Computed values

| Compound | Space group | Case | Functional | Remark | Result | lab value |
|---|---|---|---|---|---|---|
| Mn | P6_3/mmc | optimized at 10 GPa from an initial P63/mmc cell | DFT (PBEsol) | - | atomic volume 10.0 A^3/atom | Mn (I-43m) at ambient pressure: volume = 12.20 Å³/atom (diffraction) |
| Pb3Ge5Se2Te6 | Cm | -0.5% [100] uniaxial strain | LAK | - | calculated band-gap energy 0.67 eV | - |
| Sc2ZnSnN4 | Pm | - | DFT (LDA) | doubtful: it includes the strain energy of another functional's geometry | E_form -1.06 eV per atom | - |
| C2H6Hg | P2_1/c | at 2 gigapascals | HLE17 | - | conduction-band effective mass 0.87 m0 | - |
| Cr3GaN | Cmcm | on the lattice of Ti3GaN | HSE12s | - | calculated band-gap energy 0.00 eV | - |
| Y4Ta3NbO16 | C2 | - | DFT (LDA) | - | calculated direct band gap 3.590 eV | - |
| Na4LiI5 | R-3m | (11-20) biaxial strain, ε = +2% | DFT (r2SCAN) | - | atomic volume 33.0 A^3/atom | - |
| ScFeC2 | Amm2 | (001) biaxial strain, ε = -0.8% | DFT (LDA) | - | calculated band-gap energy 0.00 eV | - |
| Pb4SnSe3Te2 | I4mm | (001) biaxial strain, ε = -2% | hybrid DFT (HSE06) | - | lattice strain perpendicular to the (001) planes 1.295 % | - |
| Pd5AuP | P4/mmm | - | DFT (r2SCAN) | - | C33 251.3 GPa; C44 40.71 GPa; Voigt-Reuss-Hill Poisson ratio ν_VRH 0.373; isotropic aggregate V_P 4.541 km s⁻¹; S-wave velocity of the polycrystalline material 2.041 km s⁻¹; Debye temperature Θ_D from the average sound velocity 275.6 K | - |
| TiNbSn2As2 | P4mm | (001) biaxial strain, ε = +4.5% | DFT (LDA) | - | atomic volume 20.4 A^3/atom | - |
| Hg3S2Se | P6_3mc | - | PET-OMat-S (machine-learned potential) | - | E_form -0.14 eV per atom | - |
| Zr2MoGe2 | P4/mbm | +3% biaxial strain in the (100) plane | DFT (PBEsol) | doubtful: the k-mesh, or the interpolation on it, may be too coarse | electronic density of states near the Fermi level (within about 0.2 eV) 0.335 states/eV per atom | - |
| NiMoF6 | R-3 | - | hybrid DFT (HSE06) | - | atomic volume 13.6 A^3/atom | - |
| Mn2Fe5Pd3 | P2/m | - | MACE-MPA-0 (machine-learned potential) | - | E_form 0.06 eV per atom | - |
| cubic KTaO3 | - | (110) biaxial strain, ε = -1% | hybrid DFT (HSE06) | - | calculated direct band gap 4.127 eV; strain energy per atom 3.744 meV/atom; average in-plane stress (σ_xx + σ_yy)/2 (tensile > 0) -4.496 GPa | unstrained KTaO3 (Pm-3m): smallest direct gap = 4.35 eV (single crystal, spectroscopic ellipsometry) |